Computed values

| Compound | Space group | Case | Functional | Volume [Å³/atom] | experimental value |
|---|---|---|---|---|---|
| InN2Sc | P4/mmm, No. 123 | - | DFT-PBE | 12.3 | - |
| Al3GaS4 | I-42m, No. 121 | - | DFT-PBEsol | 19.6 | - |
| AlInN4Sc2 | Imma, No. 74 | under an applied pressure of 3 GPa | PET-OMat-S (machine-learned potential) | 11.1 | - |
| SiGe | Pmna | - | GFN1-xTB (tight binding) | 23.1 | - |
| TaTi | Cmmm, No. 65 | +1% biaxial strain parallel to (001) | EAM (force field) | 18.1 | - |
| NbO10Sb2Ta | Pm, No. 6 | -1.5% biaxial strain parallel to (100) | PET-OMAD-S (machine-learned potential) | 13.5 | - |
| Ge3Si | P3m1, No. 156 | - | PBE+D3(BJ) | 22.4 | - |
| B3InP4 | Amm2, No. 38 | - | rVV10 | 19.7 | - |
| Ag4NaSb2 | R-3m, No. 166 | +3% strain applied along the [1-100] axis | PET-OMat-S (machine-learned potential) | 23.5 | - |
| CuO | P42/mmc, No. 131 | +1.2% strain applied along the [001] axis | DFT-PBE | 11.3 | unstrained CuO (C2/c): volume 10.13 Å³/atom (diffraction) |
| AsCoO6V | Cc, No. 9 | - | DFT-PBEsol | 12.8 | - |
| Au | - | - | revPBE | 18.6 | volume 16.96 Å³/atom (diffraction) |
| CdO4Zn3 | P-43m, No. 215 | - | MACE-MPA-0+D3(BJ) (machine-learned potential) | 13.1 | - |
| Ag4Cr3Mn3O12 | F222, No. 22 | - | PBE+U | 12.1 | - |
| α-CsI3Pb | Pm-3m, No. 221 | under an applied pressure of 2 GPa | DFT (LDA) | 42.9 | CsI3Pb (Pnma) at ambient pressure: volume 44.51 Å³/atom (295 K, diffraction) |
| HfO8TaTi2 | Pm, No. 6 | - | DFT-r2SCAN | 11.4 | - |
| Cu2Se | Pn-3m | at 3 GPa | PBEsol+D3 | 21.6 | Cu2Se (F-43m) at ambient pressure: volume 16.60 Å³/atom (diffraction) |
| GaIn3Se4 | P3m1, No. 156 | - | MACE-MPA-0+D3(BJ) (machine-learned potential) | 28.9 | - |
| Cr3Mo2N6W | Cm, No. 8 | -3% strain applied along the [010] axis | SevenNet-l3i5 (machine-learned potential) | 9.1 | - |
| Mg3O4Zn | R3m, No. 160 | - | AM05 | 9.7 | - |
| O3Sc2 | Pna21, No. 33 | - | r2SCAN+rVV10 | 12.2 | O3Sc2 (Ia-3): volume 11.89 Å³/atom (296 K, diffraction) |
| KFeF3 | P4/mmm | at 1.5 GPa | SevenNet-0 (machine-learned potential) | 14.2 | KFeF3 (Pm-3m) at ambient pressure: volume 13.98 Å³/atom (diffraction) |
| Br6Cs2CuY | Fm-3m, No. 225 | - | DFT-PBE | 33.1 | - |
| quartz (O2Si) | P3121, No. 152 | -3% biaxial strain parallel to (0001) | PET-OMat-S (machine-learned potential) | 12.6 | unstrained O2Si (P3221): volume 13.03 Å³/atom (diffraction) |